First-principles data

## Li3In3Ga2Nb4O8 (#143)
r²SCAN results
volume per atom: 13.2 Å³ per atom

## NaScS2 (#166)
r²SCAN results
volume per atom: 20.1 Å³ per atom

## Ti4VC2N3 (#71)
r²SCAN results
volume per atom: 9.5 Å³ per atom

## Hf3TaSi6As2 (#2)
OFR2 results
volume per atom: 16.4 Å³ per atom

## B2 NiAl (Pm-3m)
r²SCAN results
volume per atom: 11.7 Å³ per atom
experimental value: volume 11.96 Å³/atom (diffraction)

## Nb3Sn2B4 (Immm)
r²SCAN results
volume per atom: 13.8 Å³ per atom

## Ga4Ge3O12 (#62)
HSE06 results
volume per atom: 11.6 Å³ per atom

## RuPt8 (#162)
r²SCAN results
volume per atom: 15.2 Å³ per atom